DFT results

| compound | space group | theory | MLIP-relaxed volume [A^3/atom] | formation energy calculated with a machine-learned force field (MLFF) [eV atom⁻¹] | energy above competing phases from a machine-learned potential [meV atom⁻¹] | measured |
|---|---|---|---|---|---|---|
| CsLiF2 | Ima2 | the learned potential PET-MAD, at its own relaxed structure and not DFT's | 20.13 | -2.890 | 124 | CsLiF2 (C2/c): volume = 17.88 Å³/atom (diffraction) |
| hexagonal Li₃EuTlPb | P-6m2, hexagonal | the learned potential PET-OMATPES, at its own relaxed structure and not DFT's | 24.63 | -0.385 | 81 | - |
| Pd2HgIn | P4/mmm | the learned potential PET-MAD, at its own relaxed structure and not DFT's | 17.55 | -0.410 | 32 | - |
| rhombohedral CsBaAlF₆ | R-3m, rhombohedral | the learned potential PET-MAD, at its own relaxed structure and not DFT's | 16.67 | -3.848 | -16 | - |